* MgIn2S4 in C2/m: r²SCAN+rVV10 volume 21.2 Å³/atom; vs measured: MgIn2S4 (Fd-3m): volume = 21.80 Å³/atom (diffraction)
* Ag15AuSn8Te16Se8 in No. 1: r²SCAN+rVV10 energy of formation -0.14 eV/atom
* Cs24Pr7ScO24 in Cm, (31-2) surface: r²SCAN surface energy 0.22 J/m2
* YTiNi in P4/nmm, interstitial N: r²SCAN binding energy of one added N atom 2.34 eV, volume that one added N atom takes up 3.4 Å³, change of the cell's net moment with one N atom added 0.00 μB
* BiZrO4 in No. 2: G0W0@r²SCAN (with r²SCAN's spin-orbit coupling added) computed excess of the least direct gap over the band gap by G0W0 with spin-orbit coupling 0.00 eV
* NbMo(001) surface in No. 221, sites: 2: RPA, on RPBE's structures adsorption energy of CO in the RPA -2.10 eV
* LiCuSe2 in No. 14: HSE computed band gap 1.15 eV
* CaAgBi2(102) surface in No. 129: r²SCAN+rVV10 (remark: perhaps lowered by a distortion) surface energy 0.63 J/m2